First-principles data

According to PET-OMAD-S (machine-learned potential), GaAlAsSb (P3m1, trigonal) (+0.8% uniaxial deformation along [0001]) (remark: without LO-TO splitting) has a highest Γ-point phonon frequency of 318 1/cm.
According to PBEsol, a two-dimensional structure of PbBi2Te4 has a lowest Γ-point phonon frequency excluding acoustic modes (imaginary reported as negative) of 27.19 1/cm.
At the LAK level, Si4C3Ge (P63mc, hexagonal) (remark: doubtful: it includes the strain energy of another functional's geometry) shows a formation energy per atom of 0.13 eV/atom.
According to LDA+U, a two-dimensional structure of CdSnBr6 (remark: doubtful) has a mh* (harmonic average over directions) of 1.173 m0.
Measurements on NbFeSb (F-43m) find a = 5.956 Å (300 K, powder XRD). According to PBE, half-Heusler NbFeSb has a lattice parameter along the a axis of 5.958 Å, a ρ of 8.495 g/cm^3 and a mean NN distance of 2.580 Å.
According to r²SCAN, Mg2HfGeO6 (R3, rhombohedral) (remark: doubtful) has a mh* (harmonic average over directions) of 4.999 m0.
At the PET-OMAD-S (machine-learned potential) level, Ti7NbN8 (C2/m, monoclinic) shows a volume per atom of 9.4 A^3/atom.
At the rSCAN level, HfV3Si8 (Amm2, orthorhombic) (uniaxial [001] strain of +1.5%, laterally clamped) shows a calculated VBM–CBM gap of 0.00 eV.
As measured, ZnS (F-43m) has a highest zone-centre phonon of 278 cm⁻¹ (at 16 K, by Raman scattering). According to PBEsol, zinc-blende ZnS (F-43m) (remark: without LO-TO splitting) has a highest Γ-point phonon frequency of 280 1/cm.
In the lab, unstrained YNbO4 (C2/c) shows a volume of 12.36 Å³/atom (diffraction). At the PET-OMat-S+D3(BJ) (machine-learned potential) level, YNbO4 (P2/c, monoclinic) (-1.5% equibiaxial strain in (010)) shows a volume per atom of 12.2 A^3/atom.
According to MACE-MPA-0 (machine-learned potential), ZnIn2GeO6 (P-6m2) has a bulk modulus K of 113 GPa.
At the PBEsol level, HfSn3O6 (P4/mmm, tetragonal) (pressure: 6 GPa) shows a volume strain εV of -3.162 %.